Calculated properties

compound  space group  case  functional  remark  result  lab value
FeOCl  Pmmn  on the r2SCAN+U+rVV10 structure  G0W0 from r2SCAN with spin-orbit coupling  -  theoretical energy gap 2.51 eV  band gap 1.9 eV
cristobalite-type BPO$_{4}$  I$\bar{4}$  -  BLYP  -  static dielectric constant 5.0  -
tetradymite-type Sb$_{2}$Te$_{2}$Se  R$\bar{3}$m  -  r2SCAN0  -  E$_{form}$ -0.17 eV/atom  -
rhombohedral Bi2Se3  R-3m  -  r2SCAN meta-GGA  -  length of lattice vector a 4.164 angstrom; c lattice constant 30.283 angstrom  a = 4.139, c = 28.634 Å (tetradymite, single crystal, hexagonal setting, single-crystal XRD)
orthorhombic Tb$_{4}$GaSbS$_{9}$  Aea2  on the r2SCAN structure  LC-ωPBE  4f levels left out  theoretical energy gap 7.91 eV  band gap 2.44 eV (orthorhombic)
wulfenite (PbMoO4)  I41/a  on the r2SCAN structure  r2SCAN0  -  theoretical min. direct gap 4.83 eV  -
spinel Co$_{3}$O$_{4}$  -  -  r2SCAN0  -  E$_{form}$ -1.69 eV/atom  formation enthalpy -892 kJ/mol (cubic)
tetragonal manganese oxide (Mn$_{3}$O$_{4}$)  I4$_{1}$/amd  -  B3LYP  -  elastic stiffness coefficient c$_{33}$ 141 GPa; elastic stiffness coefficient c$_{44}$ 56.6 GPa; elastic stiffness coefficient c$_{66}$ 31.9 GPa  -
hexagonal zirconium germanide (Zr$_{5}$Ge$_{3}$)  P6$_{3}$/mcm  -  r2SCAN meta-GGA  -  E$_{form}$ -0.88 eV/atom  -
m-ZrO$_{2}$  -  -  DFT (PBE)  -  isotropic shear modulus 85.5 GPa; isotropic Young's modulus 223 GPa; effective isotropic Poisson ratio 0.302; elastic stiffness coefficient c$_{11}$ 310 GPa; elastic stiffness coefficient c$_{12}$ 154 GPa; elastic stiffness coefficient c$_{13}$ 99.1 GPa  shear modulus 97 GPa (monoclinic, polycrystal, extrapolated to zero porosity), Young's modulus 250 GPa (monoclinic), Poisson's ratio 0.3 (monoclinic, ceramic)
delta-NbN  -  -  OFR2  -  isotropic shear modulus 130 GPa; isotropic Young's modulus 344 GPa; effective isotropic Poisson ratio 0.325; elastic stiffness coefficient c$_{11}$ 708 GPa; elastic stiffness coefficient c$_{12}$ 137 GPa; elastic stiffness coefficient c$_{13}$ 137 GPa  shear modulus 165 GPa (Voigt average of elastic constants measured by neutron scattering), Young's modulus 400 GPa (sound velocity), Poisson's ratio 0.26 (sound velocity), C11 608 GPa (295 K, neutron scattering), C12 134 GPa (295 K, neutron scattering)
Zn2MoO4(SeO3)  P21  on the r2SCAN structure  G0W0 from r2SCAN, plus r2SCAN's shift by spin-orbit coupling  -  theoretical min. direct gap 6.25 eV  -